Simulation summary

| crystal | symmetry | system | functional | remark | result | lab value |
|---|---|---|---|---|---|---|
| monoclinic ZrMo3Te8 | Pm | at 0.5 gigapascals | vdW-DF-cx | - | density of states within about 0.4 eV of the Fermi level 0.521 states/eV per atom | - |
| tetragonal ordered ZnS0.5Se0.5 | P-4m2 | -0.8% isotropic strain within the (001) plane | PBE | - | calculated smallest direct gap 1.668 eV | - |
| trigonal ordered Hf1.5Zr1.5C2 | P3m1 | lattice parameters set to Hf3Ti3C4 values | PBE | - | density of states within about 0.2 eV of the Fermi level 0.184 states/eV per atom | - |
| monoclinic NiCu4 | C2/m | +0.5% isotropic strain within the (100) plane | PET-MAD-S 1.6 (machine-learned potential) | - | energy relative to the unstrained cell 0.387 meV/atom; mean in-plane stress, positive in tension 1.124 GPa | - |
| tetragonal ordered Sn0.25Si0.25Ge0.5 | I-42d | ε_biax = +3% in the (001) plane, all other strains zero | PBEsol | - | energy relative to the unstrained cell 18.58 meV/atom; mean in-plane stress, positive in tension 3.886 GPa | - |
| Li8ZrO6 | R-3 | - | PBE | - | lattice constant a 5.508 Å; lattice constant c 15.57 Å; density 2.957 g/cm³; mean distance to the nearest neighbour 1.944 Å | density = 2.99 g/cm³ |
| trigonal K2NaCl3 | P-3m1 | -1.5% isotropic strain within the (0001) plane | PBEsol | - | volume 27.0 Å³/atom | - |
| orthorhombic ordered Ga0.75Al0.25N | Pmc21 | -1.5% uniaxial deformation along [100] | PET-OMAD-S (machine-learned potential) | - | energy relative to the unstrained cell 2.311 meV/atom; uniaxial stress, positive in tension -4.329 GPa | - |
| MoSeTe | - | two-dimensional (2D) nanosheet, uniaxial strain εyy = +0.75%, y in-plane and ⊥ shortest lattice vector | PBEsol | - | calculated smallest direct gap 1.255 eV | - |
| Ga5AlN6 | Cm | +2.4% biaxial strain in the (010) plane | LDA | - | calculated smallest direct gap 1.813 eV | - |
| hexagonal V3TiS4Se4 | P-6m2 | - | PBE+D3(BJ) | - | volume 18.3 Å³/atom | - |
| trigonal Be2Cd2HgSe5 | P3m1 | - | PET-MAD-S 1.6 (machine-learned potential) | without LO-TO splitting | top optical phonon 547 cm-1 | - |
| cubic MnRhPdSn | F-43m | at 15 gigapascals | WC | - | density of states within about 0.2 eV of the Fermi level 0.600 states/eV per atom; mean Fermi velocity 5.001 10⁵ m/s; spin polarisation near the Fermi level -22.57 %; largest spin moment on one atom 3.671 μB | - |
| orthorhombic ordered Ge0.5Si0.5O2 | Cmmm | +1.5% uniaxial deformation along [100] | PBE0@PBE | - | calculated band gap 5.72 eV | - |
| trigonal InGa2P3 | P3m1 | -3.6% isotropic strain within the (11-20) plane | PBE+D4 | - | calculated band gap 0.78 eV | - |
| titania(B) | - | +1.2% uniaxial deformation along [010] | PBE | - | volume 12.3 Å³/atom | unstrained TiO2 (P42/mnm): volume = 10.39 Å³/atom (diffraction) |
| tetragonal HfSnS4 | P-4m2 | at 3 gigapascals | PBEsol | - | lattice constant a 4.287 Å; lattice constant c 6.559 Å; density 5.860 g/cm³; mean distance to the nearest neighbour 2.482 Å; shortest distance from Hf to its first shell of neighbours 2.445 Å; longest distance from Hf to its first shell of neighbours 2.445 Å | - |
| Heusler AuCuZn2 | Fm-3m | - | PBEsol | - | density of states within about 0.2 eV of the Fermi level 0.238 states/eV per atom; mean Fermi velocity 13.72 10⁵ m/s | - |
| monoclinic SnZn2CdO4 | Pm | - | MS2 | doubtful: it includes the strain energy of another functional's geometry | energy of formation -1.18 eV/atom | - |
| trigonal Hf3PtS3Se5 | P3m1 | - | LAK | - | hole mass (harmonic mean over directions) 0.971 m_e | - |
| tetragonal Ba2MnReSb4 | I-4m2 | +1.5% [110] uniaxial strain, lateral dimensions fixed | PBE | - | density of states within about 0.2 eV of the Fermi level 0.574 states/eV per atom; spin polarisation near the Fermi level -5.66 %; largest spin moment on one atom 3.299 μB; energy relative to the unstrained cell 1.884 meV/atom; uniaxial stress, positive in tension 1.314 GPa | - |
| cubic Fe3AlSi | Pm-3m | - | PBEsol | - | elastic constant C11 344.4 GPa; elastic constant C12 15.03 GPa; elastic constant C44 -4.56 GPa; largest spin moment on one atom 1.730 μB | - |
| trigonal ordered In0.5Ga0.5Sb | P3m1 | - | MACE-MPA-0 (machine-learned potential) | - | lowest optical phonon at the zone centre (negative if imaginary) 42.87 cm⁻¹ | - |
| GaAlAs2 | Cm | -1% biaxial strain in the (001) plane | LDA | - | mean electron mass 0.08 m_e | - |
| SnHfO4 | Cmmm | on the lattice of SnGeO4 | PBEsol | - | calculated band gap 3.22 eV | - |
| In3Al2GaSe4Te2 | - | sheet | GLLB-SC | - | mean electron mass 0.25 m_e | - |
| rhombohedral AlBAsSb | R3m | ε_biax = +1.5% in the (0001) plane, all other strains zero | PW91 | - | density of states within about 0.2 eV of the Fermi level 0.136 states/eV per atom | - |
| TaC | P63/mmc | at 3 GPa | r2SCAN | - | density of states within about 0.2 eV of the Fermi level 0.390 states/eV per atom | - |
| CdSiAs2 | P3m1 | - | PBE | - | density of states within about 0.2 eV of the Fermi level 0.371 states/eV per atom; mean Fermi velocity 3.836 10⁵ m/s | - |
| orthorhombic AgAu2 | Cmcm | -0.5% isotropic strain within the (001) plane | EAM (force field) | - | volume 16.8 Å³/atom | - |
| cubic perovskite PTO | - | starting from the Pm-3m structure | HSE06 | - | calculated band gap 2.65 eV | - |
| zinc blende ZnS | - | - | HSE06 | - | calculated smallest direct gap 3.317 eV | band gap = 3.7 eV (sphalerite, 0 K) |